Computed values

With HSE06, we obtain for In1 Pd2 Sn1 (P4/mmm) a formation energy from the elements of -0.63 eV per atom.
Calculations on Co1 Mn7 (Fm$\bar{3}$m) (with the lattice vectors of CoNi$_{7}$) with TM yield a mean density of states in a window of roughly ±0.2 eV centred on E$_{F}$ of 1.311 states/eV per atom, a degree of spin polarisation around E$_{F}$ of 28.56 % and a largest atomic spin magnetic moment of 0.455 μB.
With PBEsol, we obtain for Cd4 S1 Se2 Te1 (P$\bar{4}$m2) a Debye temperature from elastic constants of 183.3 K.
With AM05, we obtain for rock-salt TaC (Fm-3m) (-0.5% biaxial strain in the (110) plane) an atomic volume of 10.8 Å3/atom. When unstrained TaC (Fm-3m) is measured, the volume is 11.04 Å³/atom (diffraction).
With LDA, we obtain for As1 C2 Sn1 Ta4 (P$\bar{6}$m2) a mean density of states in a window of roughly ±0.2 eV centred on E$_{F}$ of 0.397 states/eV per atom.
With PBEsol, we obtain for Ge1 Rh2 Zn1 (Fm$\bar{3}$m) an EPC constant λ of 0.267 and a mean free path of electrons at 300 K of 12.00 nm.
With r²SCAN, we obtain for Cd1 Mg2 O3 (P$\bar{3}$m1) (pressurized to 4 GPa) a calculated energy band gap of 2.79 eV.
Calculations on Be2 Mg1 S2 Se1 (Cc) with TPSSh (remark: doubtful: it includes the strain energy of another functional's geometry) yield an excess enthalpy over a mechanical mixture of Cc MgBe$_{2}$Se$_{3}$ and Cc MgBe$_{2}$S$_{3}$ of 3.783 meV per atom.
With HSE06, we obtain for LaHgSi (P63/mmc) a formation energy from the elements of -0.63 eV per atom.
Calculations on As2 Ga6 P3 Sb1 (P$\bar{4}$m2) with PET-MAD-S 1.6 (machine-learned potential) yield a formation energy from the elements of -0.41 eV per atom.
With EAM (force field), we obtain for Al1 Pt4 Ti1 (Cmmm) (remark: doubtful: it relaxed to a cell whose proportions differ from the given one's by over 8%) a lowest zone-centre optic mode frequency (negative when imaginary) of 80.14 cm^-1.
With PBEsol, we obtain for Al1 Cu1 Nb2 (I4/mmm) a mean density of states in a window of roughly ±0.2 eV centred on E$_{F}$ of 0.562 states/eV per atom, a Fermi-surface average of v$_{F}$ of 4.616 10⁵ m/s, a G$_{Hill}$ of 55.09 GPa, a polycrystalline Young's modulus (Hill) of 148.8 GPa, an elastic modulus C$_{11}$ of 193.0 GPa and an elastic modulus C$_{12}$ of 158.8 GPa.
With revTPSS, we obtain for Al2 Se1 Si1 (I$\bar{4}$2d) (with the lattice vectors of Al$_{2}$SiTe) a calculated energy band gap of 1.44 eV.
Calculations on Nb2 Pd1 S4 Se2 (C2/m) (-0.5% axial strain in the [010] direction) with r²SCAN yield a mean density of states in a window of roughly ±0.2 eV centred on E$_{F}$ of 0.159 states/eV per atom.
Calculations on Zn8SeTe7 (P-4m2) with PET-OMat-S (machine-learned potential) yield an atomic volume of 28.8 Å3/atom.
Calculations on Sc1 Sn1 Zn2 (P4/mmm) with PET-OMat-S (machine-learned potential) yield an atomic volume of 18.8 Å3/atom.
Calculations on Mo2 S1 Se1 Te2 (Pm) with r2SCAN+rVV10 (remark: without LO-TO splitting) yield an ω$_{max}$(Γ) of 417 cm^-1.
With LAK, we obtain for Mn3HgS2Te2 (P3m1) (remark: not the ground state) a calculated energy band gap of 0.51 eV.
Calculations on Be3 S3 Se2 Zn2 (R3m) with PBEsol yield a m$_{e}$* of 0.39 m_0.
With LDA, we obtain for Al1 Hg1 Sb1 Te1 (R3m) a formation energy from the elements of -0.17 eV per atom.
Calculations on KAlSe2 (I4/mcm) with PBEsol yield a calculated lowest direct bandgap of 2.894 eV.
Calculations on KGaS2 (I4/mcm) with HSE06 yield a lowest zone-centre optic mode frequency (negative when imaginary) of 76.77 cm^-1.
With PBEsol, we obtain for Cd1 Te1 (+2% isotropic strain within the (111) plane) an elastic strain energy of 5.730 meV per atom and a direction-averaged in-plane stress σ$_{ip}$ (positive for tension) of 1.386 GPa.
Calculations on Ga3 N4 Y1 (I$\bar{4}$2m) (with the lattice vectors of InGa$_{3}$N$_{4}$) with r²SCAN yield a lowest zone-centre optic mode frequency (negative when imaginary) of 171.5 cm^-1, a mean electronic dielectric constant ε$_{∞}$ of 5.930, a directionally averaged long-wavelength refractive index of 2.435 and a birefringence Δn (n$_{e}$ − n$_{o}$) of 0.011.